Calculations on C₈H₂₀Cl₄Se₂Sn (space group P2₁/c, no. 14) (at 1 GPa) with r2SCAN+D3(BJ)-ATM yield a volume of 11.0 A^3/atom. Measurements on C8H20Cl4Se2Sn (P21/c) at ambient pressure find a volume of 11.92 Å³/atom (120 K, diffraction). With EAM (force field), we obtain for Fe3Co2 (space group P-3m1) a volume of 13.3 A^3/atom. Calculations on Mg₂BeSeTe₂ (space group Imm2, no. 44) (under biaxial strain of +2.4% in the (010) plane) with HSE06 yield a volume of 28.0 A^3/atom. With rVV10, we obtain for C18H8B2N4O4 (space group P-1) (at 1 GPa) a volume of 10.4 A^3/atom. In the lab, C18H8B2N4O4 (P-1) at ambient pressure shows a volume of 11.64 Å³/atom (173 K, diffraction). With HSE06, we obtain for SnInCa (space group P6₃/mmc, no. 194) (at 2 GPa) a volume of 25.8 A^3/atom. Calculations on AuCo₈Hf₃ (space group R3m, no. 160) with PBEsol yield a volume of 12.8 A^3/atom. Calculations on C10H6S2 (space group P-1) (at 1 GPa) with rVV10 yield a volume of 10.5 A^3/atom. In experiments on C10H6S2 (P-1) at ambient pressure, the volume is 11.80 Å³/atom (298 K, diffraction). Calculations on NbW3Mo (space group Fmm2) (+1% uniaxial strain along [010]) with r2SCAN yield a volume of 16.3 A^3/atom.